Computed values

Crystal & Symmetry & System & measured & Method & Volume [Å³ per atom] \\
\hline
PtSn$_2$ZrS$_8$ & #156 & +1% uniaxial strain along [1-100] & - & r²SCAN+rVV10 & 21.9 \\
Zr$_4$C$_2$NO & #10 & - & - & r²SCAN & 12.6 \\
WTaSSe$_3$ & #164 & at 8 GPa & - & rVV10 & 19.1 \\
Ga$_2$AuAgSe$_4$ & #82 & +2.25% uniaxial strain along [100] & - & SevenNet-l3i5 (machine-learned potential) & 25.9 \\
PbBiSbB2O7 & R3 & - & - & PBEsol & 13.4 \\
Ti3Au3Zn3Al2Ga & P-1 & - & - & PET-OMat-S (machine-learned potential) & 16.0 \\
Cu$_7$Hg$_3$ & #12 & +1.5% uniaxial strain along [001] & - & r²SCAN & 14.4 \\
molybdenum monoboride (MoB) & #141 & +1% uniaxial strain along [001] & unstrained MoB (I41/amd): volume = 10.23 Å³/atom (diffraction) & vdW-DF2 & 11.0 \\